Calculated properties

Calculations on silica (SiO2) in P1, triclinic with non-SCC DFTB (tight binding) yield a mean atomic volume of 16.2 Å3/atom. Measurements on it find a volume of 14.74 Å³/atom (diffraction).
With PBE+D3(BJ), we obtain for MoWV2S8 in P-6m2, hexagonal (under biaxial strain of -1% in the (0001) plane) a mean atomic volume of 16.6 Å3/atom.
With r2SCAN meta-GGA, we obtain for CsCl-type thallium iodide in Pm-3m, cubic a mean atomic volume of 38.2 Å3/atom. Experiment gives it a volume of 36.99 Å³/atom (diffraction).
Calculations on sodium tetrafluoroaurate (NaAuF4) in I4/mcm, tetragonal with DFT (PBEsol) yield a mean atomic volume of 13.8 Å3/atom. Experimentally, NaAuF4 (I4/mcm) has a volume of 13.90 Å³/atom (diffraction).
With DFT (PBE), we obtain for Pt2Fe3 in P4/mmm, tetragonal (FM spin arrangement) a mean atomic volume of 13.7 Å3/atom.
With DFT (PBE), we obtain for CdIn2O4 in I4/mmm, tetragonal (at a pressure of 4 GPa) a mean atomic volume of 13.2 Å3/atom. In experiments on CdIn2O4 (Fd-3m) at ambient pressure, the volume is 13.75 Å³/atom (diffraction).
With EAM (force field), we obtain for FeNi in R-3m, rhombohedral a mean atomic volume of 11.2 Å3/atom. When FeNi (P4/mmm) is measured, the volume is 11.49 Å³/atom (diffraction).
Calculations on Mn2Au2AsSb in P4mm, tetragonal with PET-OMat-S (machine-learned potential) yield a mean atomic volume of 18.9 Å3/atom.
Calculations on YTaO4 in P-4m2 with DFT (PBE) yield a mean atomic volume of 11.7 Å3/atom. In experiments on YTaO4 (P2/c), the volume is 12.25 Å³/atom (diffraction).
Calculations on TiNbSr2O6 in P4/mmm, tetragonal (ε_[001] = -1%, uniaxial) with DFT (PBE) yield a mean atomic volume of 12.8 Å3/atom.
Calculations on Hf2Ta3N5 in Amm2, orthorhombic with DFT (PBEsol) yield a mean atomic volume of 11.0 Å3/atom.
With DFT-LDA, we obtain for antiperovskite ZnCNi3 a mean atomic volume of 10.0 Å3/atom.
Calculations on Fe2Tb5Si in I4/mcm, tetragonal with DFT (PBE) yield a mean atomic volume of 23.4 Å3/atom.
With PET-OMat-S (machine-learned potential), we obtain for Sc5NiN6 in P-3m1 a mean atomic volume of 10.9 Å3/atom.
Calculations on hcp copper with DFT-LDA yield a mean atomic volume of 11.0 Å3/atom. As measured, Cu (Fm-3m) has a volume of 11.83 Å³/atom (diffraction).
Calculations on Ti3WCN3 in P3m1, trigonal (ε_[11-20] = +0.5%, uniaxial) with DFT (PBE) yield a mean atomic volume of 10.2 Å3/atom.
With PET-MAD-S 1.6 (machine-learned potential), we obtain for In5AlP4As2 in Cm a mean atomic volume of 25.7 Å3/atom.
Calculations on GeSi3O8 in Immm, orthorhombic with DFT (PBE) yield a mean atomic volume of 8.5 Å3/atom.
With PBE+U, we obtain for HgMnRbCsF6 in I-4m2, tetragonal (remark: doubtful) a mean atomic volume of 18.1 Å3/atom.
Calculations on perovskite-type RbNbO3 in Amm2 (-1.2% uniaxial strain along [001]) with rev-vdW-DF2 yield a mean atomic volume of 13.9 Å3/atom. Experimentally, unstrained RbNbO3 (Amm2) has a volume of 13.63 Å³/atom (300 K, diffraction).
With GFN1-xTB (tight binding), we obtain for Si5C2Ge3 in I-4m2, tetragonal (under biaxial strain of +1% in the (001) plane) a mean atomic volume of 17.7 Å3/atom.
With DFT (PBEsol), we obtain for Te in Pm-3m a mean atomic volume of 31.3 Å3/atom. In the lab, Te (P3121) shows a volume of 33.94 Å³/atom (diffraction).
Calculations on In2GeSiO7 in Cm with SevenNet-0+D3(BJ) (machine-learned potential) yield a mean atomic volume of 12.7 Å3/atom.
Calculations on hafnium nitride (HfN) in P63mc, hexagonal with vdW-DF-cx yield a mean atomic volume of 14.5 Å3/atom. In the lab, HfN (Fm-3m) shows a volume of 11.53 Å³/atom (diffraction).
Calculations on MgZnSe2 in R3m (+1.5% uniaxial strain along [0001]) with PET-OMAD-S+D3(BJ) (machine-learned potential) yield a mean atomic volume of 23.6 Å3/atom.
Calculations on NaGe5 in P-421m, tetragonal with PET-OMat-S (machine-learned potential) yield a mean atomic volume of 21.7 Å3/atom.
Calculations on In3GaS4 in I-42m with DFT (PBEsol) yield a mean atomic volume of 23.2 Å3/atom.
Calculations on LaScAl2O6 in I-42m with DFT (PBEsol) yield a mean atomic volume of 10.1 Å3/atom.
Calculations on ZnPb2Se3 in P3m1, trigonal with DFT (PBEsol) yield a mean atomic volume of 31.3 Å3/atom.
Calculations on AlGaN2 in Pmn21, orthorhombic with DFT (PBE) yield a mean atomic volume of 11.2 Å3/atom.
Calculations on Si8C7Ge in P3m1, trigonal (at a pressure of 2 GPa) with GFN1-xTB (tight binding) yield a mean atomic volume of 12.6 Å3/atom.
Calculations on AlCr3B4 in Pmmm, orthorhombic (ε_[010] = +3%, uniaxial) with DFT (PBEsol) yield a mean atomic volume of 8.7 Å3/atom. Experiment gives unstrained AlCr3B4 (Pmmm) a volume of 8.83 Å³/atom (diffraction).